intermetallic AgCu2Al2 (P3m1, no. 156)
functional: AM05
V/N: 15 Å^3/atom

ordered Ba0.5Sr1.5Zn (P4mm, no. 99)
functional: DFT (r2SCAN)
lowest optical phonon frequency at Γ (imaginary shown as negative): 29.90 1/cm

Al4InP3As2 (I-4m2, no. 119)
functional: DFT (r2SCAN)
V/N: 22 Å^3/atom

tin monophosphide (SnP) (R-3m, no. 166)
functional: r2SCAN+D3(BJ)
mass density: 4.646 g cm⁻³
average distance from each atom to its closest neighbor: 2.531 Å
unit cell dimension a: 3.920 Å
length of lattice vector c: 24.12 Å
average of the 4 shortest interatomic distances from the Sn site: 2.609 Å
measured: SnP (GeP type, tetragonal, I4mm): density 5.68 g/cm³ (high-pressure phase quenched to ambient, powder X-ray diffraction)

InSb-IV (Cmcm), -1.2% uniaxial strain along [100]
functional: DFT (r2SCAN)
remark: doubtful: it relaxed to a cell whose proportions differ from the given one's by over 8%; without LO-TO splitting
highest optical phonon frequency at Γ: 157 1/cm
measured: unstrained InSb (F-43m): highest zone-centre phonon 184.8 cm⁻¹

intermetallic Ir2RhCu (I-4m2, no. 119), on the lattice of Ir2RhPt
functional: DFT-PBEsol
electronic density of states near the Fermi level (within about 0.2 eV): 1.101 states/eV per atom
mean Fermi speed: 3.454 10⁵ m/s
polarization-averaged intraband plasma energy: 5.628 eV
ω_p (basal plane): 6.432 eV
c-axis Drude plasma frequency: 3.502 eV
orientation-averaged ρλ product: 6.755 10⁻¹⁶ Ω m²

CuPt-ordered Ga0.5Al0.5As, at 2 GPa
functional: PET-OMAD-S (machine-learned potential)
average lattice thermal conductivity at room temperature: 32.36 W/mK
lattice thermal conductivity perpendicular to the c axis at room temperature: 33.09 W/mK
c-axis κ_lat at room temperature: 30.91 W/mK
direction-averaged lattice contribution to the thermal conductivity at room temperature with every element isotopically pure: 32.73 W/mK
measured: Ga0.5Al0.5As (alloy, F-43m) at ambient pressure: thermal conductivity 11 W/(m K) (alloy)

intermetallic Nb3Ru (P4/mmm, no. 123)
functional: HISS
calculated band gap: 0.0 eV

I8BrCl3 (P1, no. 1), -2.25% biaxial strain in the (100) plane
functional: r2SCAN+D3(BJ)
energy relative to the unstrained structure: 2.152 meV atom⁻¹
average in-plane stress (σ_xx + σ_yy)/2 (tensile > 0): -0.405 GPa

strontium gold phosphide SrAuP (P-6m2, no. 187)
functional: PET-MAD-S 1.6 (machine-learned potential)
ΔE_f: -1.0 eV atom⁻¹

potassium hafnium nitride KHf2N3 (P-3m1, no. 164)
functional: DFT-PBEsol
remark: without LO-TO splitting
highest optical phonon frequency at Γ: 634 1/cm

intermetallic TaCu3 (P-6m2, no. 187)
functional: MS2
ΔE_f: 0.2 eV atom⁻¹

chalcopyrite CdGeAs2 (I-42d)
functional: DFT (r2SCAN)
V/N: 25 Å^3/atom

Cu3GeS4 (I-42m, no. 121), on the lattice of Ag3GeS4
functional: DFT-PBEsol
electronic density of states near the Fermi level (within about 0.2 eV): 0.741 states/eV per atom

intermetallic SrRhGa (P4/nmm, no. 129)
functional: MS-B86bl
electronic density of states near the Fermi level (within about 0.2 eV): 0.308 states/eV per atom

Ga4InPAs4 (R3m, no. 160), +0.75% biaxial strain in the (0001) plane
functional: GFN1-xTB (tight binding)
energy relative to the unstrained structure: 0.975 meV atom⁻¹
average in-plane stress (σ_xx + σ_yy)/2 (tensile > 0): 0.853 GPa

magnesium cadmium zinc telluride MgCd2ZnTe4 (P-42m, no. 111)
functional: DFT-PBEsol
V/N: 32 Å^3/atom

mercuric telluride (HgTe) (P42/mnm, no. 136)
functional: mBJ
remark: doubtful: so small a gap may close between the k-points
calculated band gap: 0.0 eV
measured: HgTe (F-43m): band gap 0 eV (a semimetal, at an unstated temperature)

CuPt-ordered GaP0.5As0.5, -0.5% biaxial strain in the (0001) plane
functional: DFT (r2SCAN)
calculated minimum direct band gap: 1.502 eV
measured: GaP0.5As0.5 (alloy, F-43m): smallest direct gap 2.04 eV (polycrystal, 1e+17 carriers per cm³, 300 K, electroreflectance)

InGaB2N4 (I-42m)
functional: vdW-DF2
V/N: 10 Å^3/atom

antiperovskite PbSr3O (Pm-3m, no. 221), -1% biaxial strain in the (110) plane
functional: vdW-DF2
V/N: 29 Å^3/atom
measured: unstrained PbSr3O (Pm-3m): volume 27.32 Å³/atom (diffraction)

tantalum niobium tungsten silicide TaNbWSi6 (P2, no. 3)
functional: DFT-PBEsol
bulk modulus B_0: 205 GPa

MoSiSb (P4/nmm, no. 129)
functional: DFT-PBEsol
ΔE_f: -0.2 eV atom⁻¹

lead tin selenide Pb3Sn2Se5 (R-3m, no. 166)
functional: hybrid DFT (HSE06)
calculated minimum direct band gap: 0.283 eV